Computed values

[SevenNet-l3i5 (machine-learned potential)] CsLaS2 [#194], on the lattice of CsTbS2 (remark: without LO-TO splitting): highest zone-center phonon frequency = 272 cm⁻¹
[DFT-r2SCAN] BaO [#194] (remark: without LO-TO splitting): highest zone-center phonon frequency = 252 cm⁻¹ [expt.: BaO (Fm-3m): highest zone-centre phonon = 146 cm⁻¹ (infrared TO mode)]